First-principles data

PBEsol gives NaIn₃P₂Te₂ in P4̄m2 (remark: without LO-TO splitting) a maximum zone-center phonon frequency (no LO-TO splitting) of 305 cm⁻¹. PET-OMat-S (machine-learned potential) predicts that HfTiMnAu in P4mm (remark: without LO-TO splitting) has a maximum zone-center phonon frequency (no LO-TO splitting) of 286 cm⁻¹. PBEsol gives magnesium orthotitanate (Mg₂TiO₄) in C2/m (on the lattice of Mg2HfO4) (remark: without LO-TO splitting) a maximum zone-center phonon frequency (no LO-TO splitting) of 637 cm⁻¹. In the lab, unstrained Mg2TiO4 (alloy, Fd-3m) shows a highest zone-centre phonon of 728 cm⁻¹ (Raman spectroscopy). PBEsol predicts that ceria (CeO₂) (remark: without LO-TO splitting) has a maximum zone-center phonon frequency (no LO-TO splitting) of 435 cm⁻¹. Experimentally, it has a highest zone-centre phonon of 464 cm⁻¹ (cubic fluorite, ceramic, 300 K, Raman scattering). r²SCAN gives InAlN₂ in Pmn2₁ (remark: without LO-TO splitting) a maximum zone-center phonon frequency (no LO-TO splitting) of 737 cm⁻¹. PET-OMAD-S (machine-learned potential) predicts that Rb₄H₂ClBr in P2/m (at 6 GPa) (remark: without LO-TO splitting) has a maximum zone-center phonon frequency (no LO-TO splitting) of 905 cm⁻¹. PET-OMAD-S (machine-learned potential) gives MoSi₂C₃ in I4̄m2 (remark: without LO-TO splitting) a maximum zone-center phonon frequency (no LO-TO splitting) of 796 cm⁻¹. PBEsol gives LiCaP in P6₃/mmc (remark: without LO-TO splitting) a maximum zone-center phonon frequency (no LO-TO splitting) of 470 cm⁻¹. r²SCAN predicts that Cd₃Hg₂S₄Te in Imm2 (-3% biaxial strain in the (100) plane) (remark: without LO-TO splitting) has a maximum zone-center phonon frequency (no LO-TO splitting) of 283 cm⁻¹. MACE-MPA-0 (machine-learned potential) predicts that CdSn₄S₅ in R3̄m (remark: without LO-TO splitting) has a maximum zone-center phonon frequency (no LO-TO splitting) of 234 cm⁻¹. PBEsol gives MgCdGe₂P₃As in P1 (+4.5% uniaxial strain along [010], other dimensions held) (remark: without LO-TO splitting) a maximum zone-center phonon frequency (no LO-TO splitting) of 350 cm⁻¹. rVV10 predicts that PbAs₂Te₄ in R3̄m (on the lattice of GeAs2Te4) (remark: without LO-TO splitting) has a maximum zone-center phonon frequency (no LO-TO splitting) of 184 cm⁻¹. MEAM (force field) predicts that CaF2-type platinum dialuminide (-1.2% uniaxial strain along [001]) (remark: without LO-TO splitting) has a maximum zone-center phonon frequency (no LO-TO splitting) of 426 cm⁻¹. HSE12 gives AgCuZnSiSe₄ in I4̄ (+0.5% biaxial strain in the (100) plane) (remark: without LO-TO splitting) a maximum zone-center phonon frequency (no LO-TO splitting) of 422 cm⁻¹. r²SCAN gives Sc₂MgSe₄ in R3m (remark: without LO-TO splitting) a maximum zone-center phonon frequency (no LO-TO splitting) of 322 cm⁻¹. PBEsol gives FrFeF₆ in R3̄m (remark: without LO-TO splitting) a maximum zone-center phonon frequency (no LO-TO splitting) of 666 cm⁻¹. r²SCAN gives magnesium orthogermanate (Mg₂GeO₄) in Imma (at 12 GPa) (remark: without LO-TO splitting) a maximum zone-center phonon frequency (no LO-TO splitting) of 856 cm⁻¹. Experimentally, Mg2GeO4 (Fd-3m) at ambient pressure has a highest zone-centre phonon of 777 cm⁻¹ (powder, Raman). MACE-MPA-0 (machine-learned potential) gives Pt₂CuAl in P4/mmm (remark: without LO-TO splitting) a maximum zone-center phonon frequency (no LO-TO splitting) of 249 cm⁻¹. BEEF-vdW gives MgTaN2 in R-3m (remark: without LO-TO splitting) a maximum zone-center phonon frequency (no LO-TO splitting) of 673 cm⁻¹. r²SCAN predicts that LuSi2TaO8 in I-4m2 (remark: without LO-TO splitting) has a maximum zone-center phonon frequency (no LO-TO splitting) of 1072 cm⁻¹. PBEsol predicts that Cs₂Zn₂SnTe₄ in C2/m (remark: without LO-TO splitting) has a maximum zone-center phonon frequency (no LO-TO splitting) of 192 cm⁻¹. PBEsol predicts that La₂CaTiO₆ in R3̄ (remark: without LO-TO splitting) has a maximum zone-center phonon frequency (no LO-TO splitting) of 683 cm⁻¹. r²SCAN gives AgGeBi in P3m1 (remark: doubtful: the cell's symmetry or starting geometry may have kept it from a lower structure; without LO-TO splitting) a maximum zone-center phonon frequency (no LO-TO splitting) of 170 cm⁻¹. vdW-DF2 predicts that NaLi₂SeCl in I4mm (remark: without LO-TO splitting) has a maximum zone-center phonon frequency (no LO-TO splitting) of 410 cm⁻¹.